| compound | symmetry | case | method | remark | highest zone-center phonon [cm⁻¹] | measured |
|---|---|---|---|---|---|---|
| cesium hexafluoroosmate(V) (CsOsF6) | R-3, No. 148 | - | vdW-DF-cx | without LO-TO splitting | 652 | - |
| TaAuAl | P4/nmm, No. 129 | - | DFT-PBEsol | without LO-TO splitting | 267 | - |
| Rb2YH5 | I4mm, No. 107 | - | DFT-HSE06 | without LO-TO splitting | 1335 | - |
| KNaCu2Se2 | P-3m1, No. 164 | biaxially strained by -1% in the (0001) plane | DFT-PBEsol | without LO-TO splitting | 223 | - |
| Hf5Pt3 | P-4m2, No. 115 | - | DFT-HSE06 | without LO-TO splitting | 237 | - |
| PbSn4Te5 | C2/m, No. 12 | - | PET-MAD-S 1.6 (machine-learned potential) | without LO-TO splitting | 109 | - |
| NaAlS2 | R-3m, No. 166 | - | MACE-MPA-0 (machine-learned potential) | without LO-TO splitting | 394 | - |
| Ta3Pd2 | I4/mmm, No. 139 | biaxially strained by -1% in the (001) plane | DFT-r2SCAN | without LO-TO splitting | 189 | - |
| Mo2GaC MAX phase | P6_3/mmc, No. 194 | - | DFT (LDA) | without LO-TO splitting | 639 | - |
| HgPb2ZnTe4 | C2/m, No. 12 | using the HgSn2ZnTe4 cell parameters | DFT-r2SCAN | without LO-TO splitting | 126 | - |
| BaBi2Se4 | R-3m, No. 166 | using the BaBi2S4 cell parameters | rVV10 | without LO-TO splitting | 189 | - |
| InCuSn | F-43m | - | PET-OMat-S (machine-learned potential) | without LO-TO splitting | 133 | - |
| zinc-blende beryllium selenide | F-43m, No. 216 | external pressure of 10 GPa | SOGGA11 | without LO-TO splitting | 583 | BeSe (F-43m): highest zone-centre phonon 501 cm⁻¹ (film, Raman scattering) |
| BeHg3TeS3 | R3m, No. 160 | - | DFT-PBEsol | without LO-TO splitting | 505 | - |
| Rh4Pt | I4/m, No. 87 | - | DFT-PBEsol | without LO-TO splitting | 216 | - |
| TaMoRhPt | Pmmm, No. 47 | - | DFT-r2SCAN | without LO-TO splitting | 216 | - |